We ran DFT-PBEsol on trigonal NaAgCl2 (sodium silver chloride) (P-3m1) and found that its average volume per atom is 21.0 Å^3/atom.

When rock-salt CsBr (Fm-3m) (-4.5% biaxial strain in the (001) plane) is calculated with DFT-r2SCAN, the average volume per atom is 45.2 Å^3/atom.

When trigonal NiBr2 (nickel bromide) (P-3m1) (relaxed from C2/m) is calculated with DFT (LDA), the average volume per atom is 21.7 Å^3/atom. Experiment gives NiBr2 (R-3m) a volume of 24.21 Å³/atom (diffraction).

We ran EAM (force field) on tetragonal Ni-Al compound NiAl5 (P4/mmm) and found that its average volume per atom is 15.8 Å^3/atom.

When B2 NiGa (Pm-3m) is calculated with PET-MAD-S 1.6 (machine-learned potential), the average volume per atom is 11.9 Å^3/atom. As measured, it has a volume of 12.09 Å³/atom (diffraction).

When 1T-PtSe2 (P-3m1) ((0001) biaxial strain, ε = -1.2%) is calculated with r²SCAN+rVV10 (remark: doubtful: it relaxed to a cell whose proportions differ from the given one's by over 8%), the average volume per atom is 21.5 Å^3/atom. As measured, unstrained PtSe2 (P-3m1) has a volume of 20.18 Å³/atom (diffraction).

When nisbite (NiSb2) ((010) biaxial strain, ε = -1%) is calculated with DFT (LDA), the average volume per atom is 20.0 Å^3/atom. When unstrained NiSb2 (Pnnm) is measured, the volume is 19.00 Å³/atom (diffraction).

We ran DFT-PBE on In8P5As3 (Pm) and found that its average volume per atom is 27.5 Å^3/atom.

When tetragonal Sr-Sn-Pb compound SrSnPb2 (P4/mmm) (P = 1 GPa) is calculated with DFT-PBE, the average volume per atom is 30.4 Å^3/atom.

We ran MACE-MPA-0 (machine-learned potential) on tetragonal CaMnAsBi (I4/mmm) and found that its average volume per atom is 24.9 Å^3/atom.

We ran rev-vdW-DF2 on orthorhombic SnPbSTe (Pmn2_1) ((010) biaxial strain, ε = -1%) and found that its average volume per atom is 29.0 Å^3/atom.

We ran CHGNet 0.3.0 (machine-learned potential) on cubic CsPbBr3 and found that its average volume per atom is 43.8 Å^3/atom. In the lab, CsPbBr3 (Pm-3m) shows a volume of 40.45 Å³/atom (diffraction).

When tetragonal BaSrNbTiO6 (P4mm) ((001) biaxial strain, ε = -2.4%) is calculated with DFT-PBEsol, the average volume per atom is 12.4 Å^3/atom.

When monoclinic Sn2GeSi5 (Cm) (under uniaxial strain of +2% in the [100] direction) is calculated with MACE-MPA-0 (machine-learned potential), the average volume per atom is 24.4 Å^3/atom.

We ran SevenNet-l3i5 (machine-learned potential) on rhombohedral Hf2Zr2TiSe10 (hafnium zirconium titanium selenide) (R-3m) (remark: doubtful: it relaxed to a cell whose proportions differ from the given one's by over 8%) and found that its average volume per atom is 22.3 Å^3/atom.

When Li2PbSi (P63/mmc) is calculated with revPBE, the average volume per atom is 23.5 Å^3/atom.

When SrPt2As2 (P4/nmm) is calculated with PET-MAD-S 1.6 (machine-learned potential), the average volume per atom is 20.0 Å^3/atom.

When EuH2 (Pnma) (-1.5% biaxial strain in the (001) plane) is calculated with SevenNet-l3i5+D3(BJ) (machine-learned potential), the average volume per atom is 12.7 Å^3/atom. Experiment gives unstrained EuH2 (Pnma) a volume of 14.20 Å³/atom (diffraction).

We ran MEAM (force field) on bcc Fe (Im-3m) (under uniaxial strain of +0.75% in the [110] direction) and found that its average volume per atom is 11.8 Å^3/atom. Experimentally, unstrained Fe (Im-3m) has a volume of 11.73 Å³/atom (diffraction).

We ran PET-OMat-S (machine-learned potential) on MgMnOSe (Pm) (-1% biaxial strain in the (010) plane) and found that its average volume per atom is 15.6 Å^3/atom.

We ran PET-OMAD-S (machine-learned potential) on Pt5HgP (P4/mmm) and found that its average volume per atom is 15.6 Å^3/atom.

When TbMn2OsB4 (Cmcm) is calculated with DFT-PBE, the average volume per atom is 10.4 Å^3/atom.

We ran DFT-PBE on tetragonal Hf3ZrSe8 (hafnium zirconium selenide) (P-4m2) and found that its average volume per atom is 24.0 Å^3/atom.

We ran rSCAN on rhombohedral Ti2PbSnO6 (titanium lead tin oxide) (R-3) and found that its average volume per atom is 15.5 Å^3/atom.